Calculations on Nb<sub>3</sub>Te<sub>4</sub> (space group No. 176) with DFT (LDA) yield a compression modulus of 73 GPa. In the lab, it shows a bulk modulus of 70 GPa (synchrotron powder X-ray diffraction in a diamond anvil cell).

With DFT-PBEsol, we obtain for Sr<sub>2</sub>SnBi<sub>2</sub> (space group No. 71) a compression modulus of 39 GPa.

Calculations on V<sub>6</sub>RhSi (space group No. 200) with DFT-r2SCAN yield a compression modulus of 218 GPa.

Calculations on orthorhombic indium orthovanadate with DFT-r2SCAN yield a compression modulus of 87 GPa. Experiment gives it a bulk modulus of 69 GPa (powder, synchrotron X-ray diffraction in a diamond-anvil cell).

Calculations on copper(II) orthophosphate (Cu<sub>3</sub>(PO<sub>4</sub>)<sub>2</sub>) (space group No. 2) with r2SCAN+U yield a compression modulus of 93 GPa.

With DFT-r2SCAN, we obtain for PbCu<sub>2</sub>SiS<sub>4</sub> (space group No. 154) a compression modulus of 60 GPa.

With r2SCAN+rVV10, we obtain for α-strontium monoaluminate a compression modulus of 88 GPa.

Calculations on SrGa<sub>2</sub>Sb<sub>2</sub>O<sub>7</sub> (space group No. 155) with DFT-r2SCAN yield a compression modulus of 58 GPa.

With DFT-r2SCAN, we obtain for Lu<sub>3</sub>Co<sub>2</sub>Ge<sub>7</sub> (space group No. 65) a compression modulus of 108 GPa.

Calculations on CoSn(BO<sub>3</sub>)<sub>2</sub> (space group No. 148) with r2SCAN+U yield a compression modulus of 169 GPa.

With r2SCAN+rVV10, we obtain for Ag2HgSiSe3S (space group Cm) a compression modulus of 46 GPa.

With DFT-r2SCAN, we obtain for MgGe(BO<sub>3</sub>)<sub>2</sub> (space group No. 148) a compression modulus of 168 GPa.